Simulation summary

DFT-PBEsol predicts that tantalum niobium nitride (Ta2NbN3) [P3] (uniaxial strain ε = -1.6% along [11-20]) has a ΔE vs. the undeformed cell of 4.113 meV per atom and a uniaxial tensile stress (negative in compression) of -7.030 GPa.
DFT-r2SCAN gives ZnNaBO3 [C2/c] a calculated minimum direct energy gap of 3.756 eV.
DFT-PBEsol predicts that Ni3RuGe2Si2 [Pm] has a mean distance d_avg of the 10 nearest atoms from the Ru site of 2.594 Å.
DFT-PBEsol predicts that AlInNSb [Cm] (+2% equibiaxial strain in (010)) has a calculated band gap Eg of 0.00 eV.
DFT-r2SCAN gives a sheet of tin platinum sulfide (SnPt2S6) an electron affinity of 4.70 eV.
rigid-ion Morse (force field) predicts that Ba2ZrTiO6 [P4/mmm] (-0.5% biaxial strain in the (100) plane) has a minimum optical phonon frequency ω_min at the Γ point (imaginary modes negative) of 105.3 1/cm.
SevenNet-l3i5 (machine-learned potential) predicts that ordered LiNb0.5Ta0.5O3 [R-3] (remark: without LO-TO splitting) has an ω_max(Γ) of 863 1/cm.
Measurements on PbSe (Fm-3m) find a volume of 28.67 Å³/atom (298 K, diffraction). DFT-PBEsol gives rock salt lead selenide [Fm-3m] a V/N of 28.3 Å³ per atom.
PBEsol0 predicts that Al2GeSiO7 [Cm] has a calculated minimum direct energy gap of 5.992 eV.
DFT (LDA) gives cesium thallium nickel fluoride (Cs2TlNiF6) [Fm-3m] an E_f of -2.36 eV/atom.
DFT-PBEsol gives intermetallic MgLu2Ga [Fm-3m] (cell parameters taken from MgLu2Al) a density of states within about 0.2 eV of the Fermi energy of 0.604 states/eV per atom, a mean Fermi velocity ⟨vF⟩ of 4.076 10⁵ m/s, a GH of 31.68 GPa, a Young's modulus (Voigt–Reuss–Hill average) of 80.06 GPa, a C11 of 72.26 GPa and a C12 of 48.46 GPa.
Stillinger-Weber (force field) predicts that Cd6S3SeTe2 [P3m1] has a bulk modulus B0 of 51 GPa.
PBE+U gives europium rhodium antimonide (Eu3Rh3Sb4) [I-43d] a lattice parameter a of 10.01 Å.
DFT-PBEsol predicts that strontium iron osmium oxide (Sr2FeOsO6) [Fm-3m] (remark: doubtful) has a calculated band gap Eg of 0.00 eV.
Measurements on HfN (Fm-3m) find a shear modulus of 141 GPa (isotropic average), a Young's modulus of 420 GPa (ceramic, 298 K, stoichiometric, porosity unknown), a C11 of 679 GPa (295 K, neutron scattering) and a C12 of 119 GPa (rock salt). DFT-PBEsol gives rock salt hafnium nitride [Fm-3m] a density of states within about 0.2 eV of the Fermi energy of 0.301 states/eV per atom, a mean Fermi velocity ⟨vF⟩ of 11.04 10⁵ m/s, a GH of 164.9 GPa, a Young's modulus (Voigt–Reuss–Hill average) of 415.0 GPa, a C11 of 633.2 GPa and a C12 of 112.1 GPa.
DFT-r2SCAN gives antifluorite lithium telluride [Fm-3m] a calculated minimum direct energy gap of 3.916 eV.